Computed values

Crystal & Space group & Case & Method & Remark & Result & measured \\
\hline
Cd2HgTe3 & C222, No. 21 & +2% biaxial strain in the (001) plane & PET-OMAD-S (machine-learned potential) & - & cell volume per atom 34.7 A^3/atom & - \\
Ga4P2AsSb & Cm, No. 8 & - & GFN1-xTB (tight binding) & - & isotropic shear modulus μ (Hill approximation) 31.21 GPa; VRH-averaged elastic modulus E 80.23 GPa; Poisson's ratio (Voigt–Reuss–Hill average) 0.285; HV (empirical estimate) 4.713 GPa; longitudinal wave velocity of the polycrystalline aggregate 4.756 km/s; polycrystalline transverse sound velocity 2.608 km/s & - \\
Sn3S5Se & P3m1, No. 156 & - & PET-OMAD-S+D3(BJ) (machine-learned potential) & - & incompressibility 44 GPa & - \\
GaAlNSb & Pmm2, No. 25 & - & PET-OMAD-S (machine-learned potential) & - & isotropic shear modulus μ (Hill approximation) 33.42 GPa; VRH-averaged elastic modulus E 87.47 GPa; Poisson's ratio (Voigt–Reuss–Hill average) 0.308; longitudinal wave velocity of the polycrystalline aggregate 4.774 km/s; polycrystalline transverse sound velocity 2.512 km/s; Debye temperature ΘD from the average sound velocity 317.8 K & - \\
Pb2Sn2S2TeSe & Pmm2, No. 25 & +1% biaxial strain in the (001) plane & DFT-PBE & - & longest Se–X distance (X = first-shell neighbor) 3.123 Å; lattice strain Δd/d0 of the (001) planes -0.837 % & - \\
Fe3Mn & Pm-3m, No. 221 & - & LAK & doubtful & calculated VBM–CBM gap 0.00 eV & - \\
Hg6ZnSeTe6 & R3m, No. 160 & +1% biaxial strain in the (0001) plane & DFT-PBE & - & cell volume per atom 35.5 A^3/atom & - \\
Re2MoO9 & Cmmm, No. 65 & - & PET-OMAD-S (machine-learned potential) & - & isotropic shear modulus μ (Hill approximation) 111.6 GPa; VRH-averaged elastic modulus E 277.6 GPa & - \\
TiFe3Ge8 & C222 & - & DFT-PBEsol & - & magnetic moment per atom 0.19 Bohr magnetons per atom & - \\
CaNi2P2 & I4/mmm, No. 139 & - & PET-MAD-S 1.6 (machine-learned potential) & without LO-TO splitting & highest optical phonon frequency at Γ 338 cm⁻¹ & - \\
wurtzite GaAs & P63mc & - & DFT-PBEsol & - & Debye temperature ΘD from the average sound velocity 331.5 K & GaAs (F-43m): Debye temperature = 345 K (calorimetric, low-temperature T^3 limit of the heat capacity) \\
Mn4AuZn3 & P4/mmm, No. 123 & -0.5% uniaxial strain along [100] & DFT-PBE & - & cell volume per atom 14.5 A^3/atom & - \\
WC-type niobium nitride & - & - & rSCAN & - & cell volume per atom 10.8 A^3/atom & volume = 10.44 Å³/atom (diffraction) \\
Hf2Ag & I4/mmm, No. 139 & at 1.5 GPa & DFT-PBEsol & - & cell volume per atom 19.6 A^3/atom & - \\
Li2Ag & P6/mmm, No. 191 & - & DFT-PBEsol & without LO-TO splitting & highest optical phonon frequency at Γ 408 cm⁻¹ & - \\
AuAg3 & P63/mmc, No. 194 & - & SevenNet-l3i5 (machine-learned potential) & doubtful: it includes the strain energy of another functional's geometry & E_form -0.01 eV/atom & - \\
simple cubic silicon & - & started as R-3m & DFT (LDA) & - & calculated VBM–CBM gap 0.00 eV & Si (α): band gap = 1.1 eV \\
Al8Te3Se2S3 & P4mm, No. 99 & - & DFT (LDA) & - & density of states within about 0.4 eV of the Fermi energy 0.289 states/eV per atom & - \\
PdGa2Si2 & P-3m1 & - & DFT (LDA) & - & E_form -0.01 eV/atom & - \\
ordered Sn0.5Si0.5O2 & Pc, No. 7 & +2% uniaxial strain along [010] & DFT-PBEsol & doubtful & directionally averaged hole effective mass (harmonic mean) 5.069 m₀ & - \\
HgZn3S2Se2 & P3m1, No. 156 & - & HSE06@PBE & - & calculated VBM–CBM gap 1.78 eV & - \\
GeSi5 & I-4m2, No. 119 & at 2 GPa & Tersoff (force field) & without LO-TO splitting & highest optical phonon frequency at Γ 540 cm⁻¹ & - \\
rubidium nickel tribromide & P63/mmc, No. 194 & on the lattice of RbNiCl3 & DFT-PBE & - & largest on-site spin moment 1.359 μ_B & - \\
In6SbAs2P3 & P31m, No. 157 & +2% biaxial strain in the (0001) plane & PBE+D3(BJ) & - & cell volume per atom 28.6 A^3/atom & - \\